Calculated properties

We ran r2SCAN+SOC on IrRhSnZn [F-43m, No. 216] and found that its density of electronic states g(E) within roughly 0.2 eV on either side of the Fermi level is 0.507 states/eV per atom and its mean magnitude of the group velocity on the Fermi surface is 3.948 10⁵ m/s.

We ran GGA-PBEsol on Sr2Ag3ZnAl4 [P-4m2] and found that its cell length a is 4.424 angstrom and its c is 10.80 angstrom.

We ran HISS on a neutral Li interstitial in Ca6GeO8 [Fm-3m, No. 225] (30-atom cell) and found that its calculated max. energy gap near EF is 2.705 eV, its calculated energy gap between occupied and unoccupied states is 1.334 eV, its net magnetic moment of the simulation cell (spin only) is 1 μB and its largest on-site spin moment is 0.198 μB.

We ran PET-MAD-S 1.6 (machine-learned potential) on the (100) surface of Mg2Zn3S4Se [I-4m2] (7.8 Å film) and found that its surface energy γ is 0.55 J/m^2.

When the (010) surface of HfNb11 [Cmmm] (20.9 Å film) is calculated with HSE, the work function is 4.68 eV.

When TiCu2Al4 [R3m] is calculated with GGA-PBEsol, the density of electronic states g(E) within roughly 0.4 eV on either side of the Fermi level is 0.513 states/eV per atom.

When a K-for-Ca substitution in monocalcium aluminate (CaAl2O4) [P2_1/m, No. 11] (1 in 4) is calculated with PBEsol+D3(BJ) (remark: doubtful: the moment doesn't fit the electron count, so bands are partly filled on this k-mesh), the net magnetic moment of the simulation cell (spin only) is 0.866 μB and the largest on-site spin moment is 0.106 μB.

When HfAu4Hg [C2/m] is calculated with HSE, the enthalpy of formation is -0.29 eV/atom.

We ran GGA-PBEsol on Ni3Sn4 [R-3m, No. 166] and found that its average volume per atom is 17.9 Å³ per atom. As measured, Ni3Sn4 (C2/m) has a volume of 17.86 Å³/atom (diffraction).

When the (001) surface of Ni5PPt6 [Immm, No. 71] (11.5 Å film) is calculated with MACE-MPA-0 (machine-learned potential), the surface energy γ is 1.77 J/m^2.

When an I-for-Se substitution in Ga2Se2SrTe2 [Cccm, No. 66] (1 in 8) is calculated with r²SCAN, the calculated max. energy gap near EF is 1.224 eV and the calculated energy gap between occupied and unoccupied states is 0.000 eV.

When a neutral vanadium vacancy (10-fold site) in Si8TiV2W [P2, No. 3] (36-atom cell) is calculated with HSE, the density of electronic states g(E) within roughly 0.4 eV on either side of the Fermi level is 0.259 states/eV per atom.

We ran r²SCAN on Si substituting for O in delafossite ScCuO2 [R-3m] (1 in 14) and found that its mean dopant–nearest-neighbour distance is 2.142 angstrom and its per-atom volume change ΔV/V0 is 1.541 %.

When the (0001) surface of Ag3Sn [P6_3/mmc, No. 194] (9.5 Å film) is calculated with HSE (remark: doubtful), the work function is 4.32 eV.

When a Zr-for-Ti substitution in Co3CuTaTi [R3m, No. 160] (1 in 4) is calculated with r²SCAN, the cell length a is 4.787 angstrom, the c is 11.39 angstrom, the mean distance between the dopant and its 16 nearest neighbours is 2.849 angstrom and the per-atom volume change ΔV/V0 is 1.604 %.

When TlCoB2O6 [R-3] is calculated with HSE, the calculated max. energy gap near EF is 3.764 eV and the calculated energy gap between occupied and unoccupied states is 3.764 eV.